Simulation summary

## ordered Mg0.75Hg0.25S (space group Pmn21, no. 31)
r2SCAN results
wavenumber of the highest-lying longitudinal polar phonon: 413 cm-1

## B2 ruthenium aluminide (space group Pm-3m, no. 221), at 300 K
r2SCAN results
remark: metallic, and in good metals electrons carry most of the heat; the lattice part leaves out scattering by electrons, so may be too high
carrier thermal conductivity at 300 K according to the Wiedemann–Franz law: 110 W/mK
κ_lat: 44 W/mK
lattice thermal conductivity κ_pure of isotopically pure material: 48 W/mK
lattice thermal conductivity at a crystallite size of 100 nm: 18 W/mK
lattice contribution to the thermal diffusivity: 16 mm²/s
volumetric heat capacity at constant volume: 2.77 MJ/(m³ K)
heat-capacity-weighted anharmonic phonon linewidth as a percentage of frequency: 1.1
lab value: thermal conductivity = 89 W/(m K) (B2, 298 K, static method in vacuum)

## NbMnMg2O6 (space group P1, no. 1), at 300 K
r²SCAN+U results
lattice thermal conductivity along the a axis within a single 100 nm grain: 5.5 W/mK
lattice thermal conductivity along the b axis within a single 100 nm grain: 5.1 W/mK
single-grain lattice thermal conductivity κl (c axis, 100 nm grain): 5.5 W/mK

## yttrium pyrogermanate (space group C2/m, no. 12)
r2SCAN results
cell volume per atom: 14.1 Å^3/atom
lab value: Y2Ge2O7 (P41212): volume = 13.02 Å³/atom (diffraction)

## V2CuS4 (space group Fd-3m, no. 227)
r2SCAN results
nearest-neighbour Cu–S distance: 2.23 Å
nearest-neighbour V–S distance: 2.41 Å

## K4P2S6·4H2O (space group P21/c)
r2SCAN results
electronic contribution to the dielectric constant: 3.20
phonon contribution to the static permittivity: 3.45
refractive index (RI): 1.79
Δn: 0.030
below-gap reflectance: 0.080
electronic polarizability volume: 41.0 Å³ per formula unit

## BiYOSe2 (space group P4/nmm, no. 129)
r²SCAN and r²SCAN+rVV10 results
wavenumber of the highest-lying longitudinal polar phonon: 550 cm-1

## ordered Mg0.5Zn0.5Se (space group P-4m2, no. 115), CB electrons
PBEsol on HSE06 bands results
charge-carrier drift mobility μ at a temperature of 300 K: 450 cm² V⁻¹ s⁻¹
density-of-states-weighted mobility at 300 K: 32 cm² V⁻¹ s⁻¹
diffusion coefficient D at 300 K: 12 cm²/s
momentum relaxation time at 300 K: 46 fs
acoustic phonon contribution to resistivity (to the nearest 5%): 0.00
conductivity effective mass at 300 K: 0.18 mₑ

## ZnCu2SiSe2S2 (space group Fmm2, no. 42)
r2SCAN results
E_form: -0.57 eV per atom

## monoclinic niobium ditelluride (space group C2/m, no. 12)
r²SCAN+rVV10 results
percentage change in lattice constant a for a volume change of 1%: 0.53
relative change in lattice constant b (%) for a volume expansion of 1%: 0.17
percentage lattice strain Δc/c at 1% volume dilatation: 0.46

## chalcopyrite copper aluminum diselenide (space group I-42d, no. 122)
r2SCAN results
bandgap temperature coefficient dE_g/dT at 300 K: -0.32 meV/K
ΔEg(ZPR): -82 meV
band-gap renormalisation ΔEg at T = 300 K: -138 meV
Eg(300 K) − Eg(0 K): -56 meV
average electronic dielectric constant: 7.00
lab value: electronic permittivity = 6.3 (298 K, from refractive index squared)

## Ba2SrTeO6 (space group R-3), electrons
HSE06 + spin-orbit coupling results
(S²σ/τ)_max at T = 600 K subject to abs(S) ≥ 100 μV/K: 7.3 ×10¹⁰ W/(m K² s)
(S²σ/τ)_max at T = 900 K subject to abs(S) ≥ 100 μV/K: 14 ×10¹⁰ W/(m K² s)

## ZrRhSb (space group F-43m)
r2SCAN results
vibrational free energy at 50 K: 30 meV atom⁻¹
vibrational free energy at 100 K: 27 meV atom⁻¹
vibrational free energy at 200 K: 9 meV atom⁻¹
vibrational free energy at 298 K: -19 meV atom⁻¹
vibrational free energy at 600 K: -151 meV atom⁻¹
vibrational free energy at 1000 K: -384 meV atom⁻¹

## MgSb2S4 (space group C2/m)
r²SCAN+rVV10 results
root-mean-square displacement of magnesium atoms along a at 298 K: 0.112 Å
square root of the b-axis mean-square displacement of Mg at 298 K: 0.105 Å
u_rms,∥c(Mg, 298 K): 0.133 Å
root-mean-square displacement of antimony atoms along a at 298 K: 0.127 Å
square root of the b-axis mean-square displacement of Sb at 298 K: 0.103 Å
u_rms,∥c(Sb, 298 K): 0.128 Å

## CaSr5O6 (space group C2/m, no. 12), at 600 K
r2SCAN results
cutoff frequency for 50% of the phonon heat transport: 53 cm-1
cutoff frequency for 90% of the phonon heat transport: 141 cm-1

## VMnLiF6 (space group P42nm, no. 102), at 300 K
r²SCAN+U results
median heat-carrier MFP: 9.5 nm
median vg (heat carriers): 2.6 km s⁻¹
median phonon scattering time for heat-carrying modes: 3.1 ps